First-principles data

1. Cd2AsBr (space group P3m1): PBE volume per atom 33.3 Å³ per atom
2. W2Ti2Si3Ge (space group Pmm2), -1% biaxial strain in the (010) plane: PBEsol volume per atom 14.4 Å³ per atom
3. LaGe2 (space group P-3m1): PBEsol volume per atom 23.2 Å³ per atom
4. beta-Si3N4 (space group P63/m): PBEsol volume per atom 10.6 Å³ per atom; vs observed: volume 10.39 Å³/atom (150 K, diffraction)
5. HfSiO4 (space group P63mc): r2SCAN+rVV10 volume per atom 22.9 Å³ per atom; vs observed: HfSiO4 (I41/amd): volume 10.73 Å³/atom (diffraction)
6. Nb5FeRh10C4 (space group P4/m): PBE volume per atom 13.4 Å³ per atom
7. MgGeO3 (space group C2/m), +3% biaxial strain in the (001) plane: SevenNet-l3i5 (machine-learned potential) volume per atom 10.9 Å³ per atom; vs observed: unstrained MgGeO3 (C2/c): volume 10.88 Å³/atom (293 K, diffraction)
8. 2H-WS2 (space group P63/mmc), at 1 GPa: rev-vdW-DF2 volume per atom 17.6 Å³ per atom; vs observed: WS2 (P63/mmc) at ambient pressure: volume 17.68 Å³/atom (diffraction)
9. La2PbSnO6 (space group R-3): SevenNet-l3i5 (machine-learned potential) volume per atom 16.6 Å³ per atom
10. GeBiSbTe4 (space group R3m): PBEsol volume per atom 29.8 Å³ per atom
11. δ′-NbN (space group P63/mmc): PBEsol volume per atom 10.6 Å³ per atom; vs observed: volume 10.55 Å³/atom (diffraction)
12. Li2SrSnS4 (space group I-42m), at 1 GPa: PET-OMat-S (machine-learned potential) volume per atom 22.2 Å³ per atom; vs observed: Li2SrSnS4 (I-42m) at ambient pressure: volume 21.94 Å³/atom (296 K, diffraction)